Calculated properties

We ran MACE-MPA-0+D3(BJ) (machine-learned potential) on AlNbC₂ (P6₃mc) (on the lattice of GaNbC2) (remark: without LO-TO splitting) and found that its ω_max(Γ) is 538 1/cm.

When cubic barium titanium oxide (-1% biaxial strain in the (001) plane) is calculated with WC, the V/N is 12.5 A^3/atom. Experiment gives unstrained BaTiO3 (Pm-3m) a volume of 12.86 Å³/atom (diffraction).

When IrAl₂ (P4/mmm) (+3% biaxial strain in the (001) plane, other dimensions held) is calculated with MACE-MPA-0 (machine-learned potential), the ΔE vs. the undeformed cell is 32.82 meV per atom and the avg. in-plane stress (+ = tension) is 9.502 GPa.

We ran PET-OMat-S (machine-learned potential) on Ni6SbS2 (I4mm) (remark: without LO-TO splitting) and found that its ω_max(Γ) is 422 1/cm.

When a sheet of ordered SnS₁.₅Se₀.₅ (on the lattice of Mo2S3Se) is calculated with PBEsol (remark: doubtful), the work function Φ is 5.23 eV.

When InGa₅N₆ (Cm) (+2% biaxial strain in the (001) plane, other dimensions held) is calculated with GFN1-xTB (tight binding), the ΔE vs. the undeformed cell is 7.147 meV per atom and the avg. in-plane stress (+ = tension) is 4.008 GPa.

We ran BLYP on YIr (Pm3̄m) (on the lattice of LuIr) and found that its C44 is 58.14 GPa.

When CSi₂ (C2/m) (-2.4% biaxial strain in the (100) plane) is calculated with r2SCAN, the calculated VBM–CBM gap is 0.00 eV.

We ran WC on BCT-zinc monoxide and found that its Hill shear modulus is 35.57 GPa, its VRH-averaged elastic modulus E is 98.07 GPa, its C11 is 151.8 GPa, its C12 is 109.5 GPa and its C13 is 123.7 GPa. Experiment gives ZnO (P63mc) a shear modulus of 45.5 GPa (single crystal, 298 K) and a Young's modulus of 123 GPa.

We ran PBEsol on SrBi₂O₆ (P3̄1m) (+3% uniaxial strain along [0001], other dimensions held) and found that its ΔE vs. the undeformed cell is 2.975 meV per atom and its uniaxial stress (tension positive) is 2.277 GPa.

When GeBiSb3Te7 (P3m1) (+2% biaxial strain in the (0001) plane) is calculated with rev-vdW-DF2, the ΔE vs. the undeformed cell is 5.210 meV per atom and the avg. in-plane stress (+ = tension) is 1.283 GPa.

We ran PBEsol on BC₂P (Pmm2) and found that its Hill shear modulus is 261.8 GPa, its VRH-averaged elastic modulus E is 588.9 GPa, its ν_VRH is 0.125, its H_V (empirical estimate) is 39.53 GPa, its v_L (polycrystal) is 13.56 km s⁻¹ and its transverse sound velocity v_t of the polycrystalline aggregate is 8.876 km s⁻¹.

We ran PET-OMat-S (machine-learned potential) on NbNiCu₂ (F4̄3m) and found that its lowest zone-center optical phonon frequency (negative if imaginary) is 151.1 1/cm.

When FeCo₇ (Cmm2) is calculated with PBE, the mean density of states in a window of roughly ±0.2 eV centred on E_F is 0.866 states/eV per atom, the spin polarisation near the Fermi level is -66.20 % and the maximum atom-resolved spin moment is 2.589 Bohr magnetons.

When Al5N2PAs2 (R3m) (-0.8% uniaxial strain along [0001]) is calculated with PBE, the lattice parameter a is 3.648 Å, the cell parameter along the c axis is 45.08 Å, the ρ is 3.296 g/cm³, the nearest-neighbor distance averaged over all atoms is 2.137 Å, the min. As–1NN distance is 2.351 Å and the longest As bond length in the first coordination shell is 2.436 Å.

When barium difluoride (BaF₂) (P6̄2m) is calculated with HSE06@PBE, the calculated VBM–CBM gap is 8.59 eV. Experiment gives BaF2 (Fm-3m) a band gap of 10.6 eV.